Formula & Space group & System & measured & Theory & Remark & Result \\
\hline
La2NiCuO6 & R-3 & (11-20) surface, 8.2 Å film & - & DFT-HSE06 & doubtful: it includes the strain energy of another functional's geometry & surface energy 0.85 J/m² \\
Hf$_2$TaSe$_3$Te$_3$ & P3m1 & neutral Te-site vacancy (site 1 of 3), 36 atoms/cell & - & HSE06+D3(BJ) & - & DOS near E$_F$ (about ±0.4 eV) 0.345 states/eV per atom \\
In$_3$GaAl$_4$As$_8$ & Pm & neutral As-site vacancy (site 8 of 8), 32 atoms/cell & - & SCAN & - & theoretical HOMO-LUMO gap 0.000 eV \\
Pd5HgP & P4/mmm & - & - & MS2 & - & DOS near E$_F$ (about ±0.4 eV) 0.445 states/eV per atom \\
Zn6S5Te & C2 & - & - & PET-OMAD-S (machine-learned potential) & - & formation energy per atom -0.73 eV per atom \\
Mg$_2$NiAg & Fm$\bar{3}$m & - & - & HLE17 & - & theoretical energy gap 0.00 eV \\
In$_3$PSb$_2$ & P$\bar{3}$m1 & (11$\bar{2}$0) facet, film thickness 8.0 Å & - & DFT-PBEsol & - & work function 4.55 eV \\
PtPd$_3$ & P$\bar{6}$m2 & (11$\bar{2}$0) facet, film thickness 6.8 Å & - & DFT-HSE06 & - & work function 4.86 eV \\
Ti$_6$CuGa$_2$ & P$\bar{6}$2m & Hf dopant on a Ti site (12-fold site), substituted fraction x = 1/18 & - & BEEF-vdW & doubtful: it includes the strain energy of another functional's geometry & substitution energy E$_{sub}$ 0.11 eV \\
V$_4$MoRh$_5$ & P4/mmm & Ti dopant on a vanadium site (site 1 of 2), doped with 25% titanium & - & DFT-HSE06 & - & DOS near E$_F$ (about ±0.4 eV) 0.746 states/eV per atom \\
Ti$_7$Nb$_3$Ga$_3$Sb$_3$ & P$\bar{6}$2m & neutral Sb-site vacancy, 32-atom supercell, referenced to the pure elements & - & DFT-HSE06 & doubtful: it includes the strain energy of another functional's geometry & formation enthalpy 3.89 eV \\
HfSn$_2$Pt$_2$S$_{10}$ & P3m1 & neutral antisite S on the Pt sublattice (site 2 of 2), 45 atoms/cell & - & DFT-HSE06 & - & theoretical largest spacing between adjacent energy levels near the Fermi level 0.863 eV; theoretical HOMO-LUMO gap 0.863 eV \\
KRuTeO6 & P312 & (11-20) surface, 10.4 Å film & - & DFT-HSE06 & not the ground state & E$_{vac}$ − E$_{CBM}$ 5.84 eV \\
CsAuSe$_3$ & C2/c & (001) facet, film thickness 7.1 Å & - & DFT-HSE06 & - & surface energy 0.06 J/m² \\
YScPd$_2$Ga$_2$ & P$\bar{3}$m1 & - & - & WC & doubtful: it includes the strain energy of another functional's geometry & formation energy per atom -0.89 eV per atom \\
Nb2CrFe3 & P63/mmc & (10-10) surface, 12.5 Å film & - & DFT-r2SCAN & doubtful & surface energy 2.67 J/m² \\
MgZnSiO4 & Cm & - & - & DFT-r2SCAN & doubtful & harmonic mean of the directional hole effective masses 3.126 m_e \\
Zn2Pt16Si9 & Cm & middle pair & - & DFT-PBEsol & - & DOS near E$_F$ (about ±0.4 eV) 0.260 states/eV per atom \\
VOF$_3$ & Cmc2$_1$ & freestanding sheet, thickness 1 layer & - & r²SCAN+D3(BJ) & - & cleaving energy 0.28 J/m² \\
VMo$_3$ & Fm$\bar{3}$m & - & - & DFT-r2SCAN & - & DOS near E$_F$ (about ±0.4 eV) 0.515 states/eV per atom \\
LaBi$_3$In$_4$O$_{12}$ & Pm & - & - & DFT-PBEsol & - & enthalpy of mixing ΔH$_{mix}$ from the Pnma end members BiInO$_3$ and LaInO$_3$ 1.577 meV atom⁻¹ \\
IrCu$_2$Al$_4$ & Cmmm & - & - & vdW-DF2 & - & DOS near E$_F$ (about ±0.4 eV) 0.213 states/eV per atom \\
MgPb$_2$S$_2$Se & P$\bar{3}$m1 & (10$\bar{1}$0) facet, film thickness 14.0 Å & - & DFT-HSE06 & - & theoretical minimum direct band gap 1.606 eV \\
hexagonal MnFeP & - & - & MnFeP (Pnma): ordered moment 2.6 μB (for Mn) & DFT-HSE06 & - & DOS near E$_F$ (about ±0.4 eV) 0.236 states/eV per atom; degree of spin polarisation around E$_F$ 40.59 %; maximum site-projected spin moment 3.595 Bohr magnetons \\
KLi$_2$As & Pmmn & - & - & DFT-HSE06 & - & mean atomic volume 23.3 Å3/atom \\
TiPtAl & P6$_3$/mmc & neutral Pt-site vacancy, 36-atom supercell, referenced to the pure elements & - & DFT-r2SCAN & - & formation enthalpy 3.27 eV \\
CsRb$_3$Ni$_2$Bi$_4$ & Amm2 & - & - & DFT-PBEsol & - & enthalpy of mixing ΔH$_{mix}$ from the Cmcm end members Cs$_2$NiBi$_2$ and Rb$_2$NiBi$_2$ -4.302 meV atom⁻¹ \\
GaB$_4$P$_5$ & Imm2 & Al dopant on a B site (site 1 of 2), substituted fraction x = 1/12 & - & DFT-PBEsol & - & substitution energy E$_{sub}$ 0.58 eV \\
Sc2V2GeSi & P4mm & Hf substituting for Sc (5-fold site), 12.5% Hf & - & DFT-r2SCAN & - & DOS near E$_F$ (about ±0.4 eV) 0.626 states/eV per atom; degree of spin polarisation around E$_F$ -0.78 %; total spin moment per cell 4.661 Bohr magnetons; maximum site-projected spin moment 0.295 Bohr magnetons \\
LaSe2 & Immm & - & - & DFT-HSE06 & - & mean atomic volume 29.5 Å3/atom \\
Pd$_2$AuSi$_4$ & R$\bar{3}$m & neutral antisite Si on the Au sublattice, 28 atoms/cell & - & DFT (LDA) & - & DOS near E$_F$ (about ±0.4 eV) 0.321 states/eV per atom \\
PtCu$_3$ & I4/mmm & (100) facet, film thickness 9.3 Å & bulk PtCu3 (disordered fcc (A1), Fm-3m): band gap 0 eV (metallic, no gap) & DFT-PBEsol & - & theoretical energy gap 0.00 eV \\